First-principles data

According to DFT-HSE06, FrTcF$_6$ (space group R$\bar{3}$m) has a calculated band gap of 1.99 eV. According to DFT-HSE06, terbium bromide (space group P6$_3$/mmc) (remark: 4f levels left out) has a calculated band gap of 3.64 eV. According to r²SCAN+rVV10, CoTaSe$_4$ (space group Pmn2$_1$) has a calculated band gap of 0.00 eV. According to DFT-HSE06, rubidium metavanadate (space group Pbcm) has a calculated band gap of 4.68 eV. Measurements on it find a band gap of 3.1 eV (powder, 295 K, diffuse reflectance). According to DFT-r2SCAN, Rb$_2$(O$_2$)(OH) (space group Fmmm) has a calculated band gap of 0.78 eV. According to DFT-HSE06, Cs$_2$AgCo$_3$F$_{12}$ (space group C2/m) has a calculated band gap of 2.11 eV. According to DFT-HSE06, CsFeGaF$_6$ (space group C2) has a calculated band gap of 3.61 eV. According to GW (G0W0 from r²SCAN), silver metaborate (space group Cc) has a calculated band gap of 3.41 eV.